First-principles data

crystal  symmetry  measured  functional  result
TaMoIr10  C2/m  -  r2SCAN  density 20.97 g cm⁻³; average distance from each atom to its closest neighbor 2.698 Å; unit-cell edge length a 7.747 Å; unit-cell edge length b 7.767 Å; c-axis length 6.105 Å; conventional unit cell angle β 108.5 °
HfTiMoPt  I4/mmm  -  r2SCAN  density 12.74 g cm⁻³; average distance from each atom to its closest neighbor 2.778 Å; unit-cell edge length a 4.606 Å; c-axis length 12.71 Å; mean separation ⟨d⟩ between hafnium and its 14 closest neighbors 2.980 Å; mean separation ⟨d⟩ between titanium and its 14 closest neighbors 2.987 Å
MgZn4HgO6  C2  -  HSE06  density 7.679 g cm⁻³; average distance from each atom to its closest neighbor 2.078 Å; unit-cell edge length a 5.359 Å; unit-cell edge length b 9.324 Å; c-axis length 5.357 Å; conventional unit cell angle β 109.8 °
ZnAg2SiTe4  I-42m  -  r2SCAN  density 5.678 g cm⁻³; average distance from each atom to its closest neighbor 2.622 Å; unit-cell edge length a 6.085 Å; c-axis length 12.95 Å; mean bond length between the Zn site and its 4 nearest neighbours 2.698 Å
K2PtC2  P-3m1  a = 5.094, c = 5.227 Å (4 K, neutron powder diffraction)  HSE06  density 4.078 g cm⁻³; average distance from each atom to its closest neighbor 2.114 Å; unit-cell edge length a 5.178 Å; c-axis length 5.213 Å; mean bond length between the K site and its 9 nearest neighbours 3.281 Å
Ta2Mo4C3N3  P3m1  -  r2SCAN  density 11.04 g cm⁻³; average distance from each atom to its closest neighbor 2.164 Å; unit-cell edge length a 2.945 Å; c-axis length 16.50 Å; mean bond length between the Mo site and its 6 nearest neighbours 2.168 Å
GdScO2  R-3m  -  PBEsol  density 5.730 g cm⁻³; average distance from each atom to its closest neighbor 2.072 Å; unit-cell edge length a 3.598 Å; c-axis length 18.16 Å; mean bond length between the Gd site and its 6 nearest neighbours 2.322 Å
V2InN  R-3m  -  r2SCAN  density 7.294 g cm⁻³; average distance from each atom to its closest neighbor 2.233 Å; unit-cell edge length a 3.009 Å; c-axis length 20.10 Å; mean bond length between the V site and its 3 nearest neighbours 2.003 Å
BeCd2Se3  P3m1  -  r2SCAN  density 5.252 g cm⁻³; average distance from each atom to its closest neighbor 2.442 Å; unit-cell edge length a 4.089 Å; c-axis length 20.56 Å; mean bond length between the Be site and its 4 nearest neighbours 2.381 Å
Be2Cd2HgS5  R3m  -  PBEsol  density 4.933 g cm⁻³; average distance from each atom to its closest neighbor 2.281 Å; unit-cell edge length a 3.806 Å; c-axis length 48.59 Å; average S-site bond length (first coordination sphere) 2.361 Å
Mg4IrCuIn2  P-6m2  -  r2SCAN  density 6.255 g cm⁻³; average distance from each atom to its closest neighbor 2.712 Å; unit-cell edge length a 4.578 Å; c-axis length 8.522 Å; mean bond length between the Cu site and its 11 nearest neighbours 2.904 Å
CuAlSnS4  I-4  CuAlSnS4 (α, cubic): density = 4.08 g/cm³ (direct density measurement)  HSE06  density 3.626 g cm⁻³; average distance from each atom to its closest neighbor 2.298 Å; unit-cell edge length a 5.397 Å; c-axis length 10.61 Å; mean bond length between the S site and its 3 nearest neighbours 2.340 Å